DFT results

tetragonal AgInSe2
functional: GGA-PBE
remark: doubtful; without LO-TO splitting
top zone-centre optical mode: 192 cm^-1
experiment: highest zone-centre phonon 219 cm⁻¹ (single crystal, polarised far-infrared reflectivity at room temperature)

Co1 Nb1 Si1 [P-62m]
functional: PET-OMat-S (machine-learned potential)
remark: without LO-TO splitting
top zone-centre optical mode: 422 cm^-1

Br3 Cs1 V1 [P6_3/mmc], (0001) plane strained biaxially by +3%, remaining dimensions unchanged
functional: PET-OMat-S+D3(BJ) (machine-learned potential)
strain energy per atom: 5.870 meV/atom
mean in-plane stress σ_∥ (positive = tensile): 0.909 GPa

Hf2 Y1 Zr1 [P-6m2], at 0.5 GPa
functional: vdW-DF-C09
V/N: 23.4 A^3/atom

Cd4 S1 Se1 Te2 [P4/mmm]
functional: PET-OMat-S (machine-learned potential)
formation energy from the elements: -0.33 eV per atom

Ag1 Cu1 In1 [I4mm]
functional: PW91
density of states within about 0.2 eV of the Fermi energy: 0.249 states/eV per atom
average v_F: 11.92 10⁵ m/s

WMoS4 [P-3m1], +1% biaxial strain in the (0001) plane
functional: GFN1-xTB (tight binding)
remark: doubtful: it relaxed to a cell whose proportions differ from the given one's by over 8%
V/N: 17.6 A^3/atom

Ga1 Se1, 2D form, in the unit cell of GaS
functional: HSEsol
calculated electronic band gap: 2.90 eV

TaWCSi [R3m], -2% biaxial strain in the (0001) plane
functional: GGA-PBE
ε_zz (z normal to the (0001) plane): 2.405 %

Cl4 Cs2 In1 Li1 [P4mm]
functional: PET-OMat-S (machine-learned potential)
formation energy from the elements: -1.78 eV per atom

Fe6 Pr1 Sn6 [Cmcm]
functional: GGA-PBE
formation energy from the elements: -0.09 eV per atom

ZrSnHf2Si4O16 [Immm], -1.2% biaxial strain in the (001) plane
functional: GGA-PBE
cell parameter a: 6.316 Å
cell parameter along the b axis: 6.489 Å
length of lattice vector c: 11.99 Å
density ρ: 6.320 g/cc
mean nearest-neighbour distance: 1.848 Å
minimum first-shell distance around Hf: 2.042 Å